Computed values

Q: What does WC give for tetragonal Zr2Ti2SnSb (space group I4mm, tetragonal)?
A: The cell volume per atom is 20.4 Å³ per atom.

Task: estimate the r²SCAN+D4 result for CsCl (space group P63/mmc).
Answer: cell volume per atom 42.3 Å³ per atom
As measured, CsCl (Pm-3m) has a volume of 35.04 Å³/atom (diffraction).

Task: estimate the PBEsol result for orthorhombic HfZrTa2Si2 (space group Fmm2, orthorhombic).
Answer: cell volume per atom 16.9 Å³ per atom

Task: estimate the r²SCAN0 result for monoclinic calcium orthovanadate (Ca3V2O8) (space group C2/m, monoclinic).
Answer: cell volume per atom 12.7 Å³ per atom

Task: estimate the r2SCAN result for tetragonal BaAgS2 (space group P4/mmm, tetragonal).
Answer: cell volume per atom 26.2 Å³ per atom

Task: estimate the LDA result for tetragonal LaAu2Ga2 (space group I4/mmm, tetragonal).
Answer: cell volume per atom 20.0 Å³ per atom

Task: estimate the SOGGA result for monoclinic In2Al2N3As (space group Pm, monoclinic).
Answer: cell volume per atom 15.1 Å³ per atom

Q: What does r²SCAN+SOC give for tetragonal Na2TlPSe4 (space group I-42m, tetragonal)?
A: The cell volume per atom is 28.3 Å³ per atom.

Task: estimate the OFR2 result for B2 CoGa (space group Pm-3m, cubic).
Answer: cell volume per atom 11.3 Å³ per atom
As measured, it has a volume of 11.92 Å³/atom (diffraction).

Task: estimate the PBEsol+D3 result for cubic BaSrAgBi (space group F-43m, cubic).
Answer: cell volume per atom 32.8 Å³ per atom

Q: What does HSE06 give for rhombohedral BaPt3 (space group R-3m, rhombohedral)?
A: The cell volume per atom is 24.6 Å³ per atom.

Q: What does PBEsol give for rhombohedral MgHg2Zn2O5 (space group R3m, rhombohedral)?
A: The cell volume per atom is 13.7 Å³ per atom.